First-principles data

At the PET-OMAD-S (machine-learned potential) level, BGaTa2 (R3m) shows a volume of 14.7 Å³ per atom.
According to GGA-PBEsol, Mn5Si (Cmmm) has a volume of 10.6 Å³ per atom.
At the rev-vdW-DF2 level, Al4BAs5 (R3m) shows a volume of 21.7 Å³ per atom.
At the r²SCAN level, Bi2Ni (C2/m) (at 0.5 GPa) shows a volume of 23.8 Å³ per atom.
At the rVV10 level, 2H-NbS2 (P63/mmc) (+2% uniaxial strain along [11-20]) shows a volume of 19.9 Å³ per atom.
In experiments on CaTiO3 (Pnma), the volume is 11.17 Å³/atom (diffraction). According to Hartree-Fock, orthorhombic calcium titanium oxide has a volume of 11.2 Å³ per atom.
Measurements on AgF4Na (I4/mcm) find a volume of 13.50 Å³/atom (diffraction). According to r²SCAN+D3(BJ), AgF4Na (I4/mcm) has a volume of 12.9 Å³ per atom.
At the LDA level, GaSSbSe2 (P3m1) shows a volume of 22.2 Å³ per atom.
At the GAM level, HfTaAu (P4/nmm) shows a volume of 19.3 Å³ per atom.
At the MACE-MPA-0 (machine-learned potential) level, BeSe2Zn (P-4m2) shows a volume of 20.5 Å³ per atom.
According to GGA-PBEsol, Mg3MoAs4 (Pmn21) has a volume of 25.8 Å³ per atom.
When unstrained SnO2 (P42/mnm) is measured, the volume is 11.97 Å³/atom (diffraction). According to N12, pyrite-type SnO2 (Pa-3) (+1% uniaxial strain along [111]) has a volume of 11.0 Å³ per atom.
At the GGA-PBEsol level, Ca2MgTe3 (P-3m1) shows a volume of 29.3 Å³ per atom.
When PbO2 (P42/mnm) at ambient pressure is measured, the volume is 13.87 Å³/atom (diffraction). At the LDA level, PbO2 (Pnnm) (at 4.5 GPa) shows a volume of 12.8 Å³ per atom.
According to r²SCAN, Bi2O7Si2 (C2/m) has a volume of 13.9 Å³ per atom.
At the GGA-PBEsol level, Hf2PdPt3Au2 (C222) shows a volume of 16.3 Å³ per atom.
At the GGA-PBEsol level, Ga4B2As3Sb3 (P3m1) shows a volume of 22.4 Å³ per atom.
At the GGA-PBEsol level, Be4SO3 (P-43m) shows a volume of 8.5 Å³ per atom.
At the GGA-PBEsol level, CsSbO2 (C2/c) shows a volume of 23.4 Å³ per atom.
According to rev-vdW-DF2, RuW4 (I4/mmm) has a volume of 15.5 Å³ per atom.
At the HSE12s level, strontium scandate (SrSc2O4) (Pnma) shows a volume of 12.3 Å³ per atom.
According to rev-vdW-DF2, AlAsLaP (R3m) has a volume of 29.4 Å³ per atom.
According to GGA-PBEsol, Zr3TaC2N2 (R-3m) has a volume of 11.8 Å³ per atom.
When unstrained GeO2 (P42/mnm) is measured, the volume is 9.26 Å³/atom (diffraction). At the PET-OMAD-S+D3(BJ) (machine-learned potential) level, rutile germanium oxide (P42/mnm) (+0.8% uniaxial strain along [110]) shows a volume of 9.4 Å³ per atom.